Computed values

We ran MACE-MPA-0 (machine-learned potential) on CoAu2AgSn4 [No. 10] (-0.5% uniaxial strain along [010]) and found that its volume is 21.9 Å3/atom.
When SnPI [P3m1] is calculated with PBE+D3(BJ) (remark: without LO-TO splitting), the highest optical phonon frequency at Γ is 288 cm⁻¹.
When Ag2Li2PF [No. 99] (at 10 GPa) is calculated with r2SCAN meta-GGA, the DOS near E_F (about ±0.2 eV) is 0.248 states/eV per atom.
When ScTlSe2 [R-3m] (-3.6% uniaxial strain along [0001], other dimensions held) is calculated with PET-OMat-S (machine-learned potential), the wavenumber of the lowest-lying optical phonon at the Brillouin zone centre (negative if imaginary) is 52.82 cm⁻¹.
We ran PET-MAD-S 1.6 (machine-learned potential) on zincblende tin carbide [No. 216] (-0.8% uniaxial strain along [110]) and found that its volume is 16.0 Å3/atom.
We ran DFT (PBE) on TbMo2CrFe9 [No. 44] and found that its unit cell dimension a is 4.741 Å, its b-axis lattice constant is 8.497 Å and its cell parameter along the c axis is 8.559 Å.
When HgBeS2 [No. 186] is calculated with DFT-LDA, the formation energy per atom is -0.55 eV atom⁻¹.
We ran revPBE on Ba3HfPb2O9 [Amm2] (remark: doubtful: it includes the strain energy of another functional's geometry) and found that its formation energy per atom is -2.03 eV atom⁻¹.
We ran PBE+D3(BJ) on AlBNP [No. 187] and found that its volume is 14.0 Å3/atom.
When NiAs-type PtPb is calculated with DFT (PBEsol), the volume is 21.9 Å3/atom. In the lab, PtPb (P63/mmc) shows a volume of 21.49 Å³/atom (diffraction).
When Sn4SSe3 [P4/mmm] is calculated with DFT (PBEsol), the crystal density is 6.038 g/cm^3, the mean nearest-neighbor separation is 2.915 Å, the unit cell dimension a is 4.167 Å, the cell parameter along the c axis is 11.78 Å and the ⟨d_NN⟩ (Sn site, 6-fold coordination) is 2.946 Å.
We ran DFT (PBE) on a sheet of TaWS4 (+2.25% uniaxial strain in its plane, at right angles to a shortest lattice vector) and found that its DOS near E_F (about ±0.2 eV) is 0.397 states/eV per atom, its energy difference ΔE with respect to the unstrained lattice is 5.733 meV/atom and its 2D uniaxial stress σ (positive in tension) is 2.679 N/m.
We ran PET-OMat-S (machine-learned potential) on TiYO3 [No. 156] and found that its volume is 12.1 Å3/atom. In experiments on TiYO3 (Pnma), the volume is 11.55 Å³/atom (293 K, diffraction).
When a sheet of HfZrSn2Se8 is calculated with DFT-LDA, the electron effective mass m* is 0.52 mₑ.
When BaPbNb2O6 [No. 123] is calculated with optB88-vdW, the DOS near E_F (about ±0.2 eV) is 0.301 states/eV per atom.
When ordered In0.5Ga0.5Se [No. 187] (-0.8% biaxial strain in the (0001) plane) is calculated with GLLB-SC, the calculated band gap is 1.46 eV.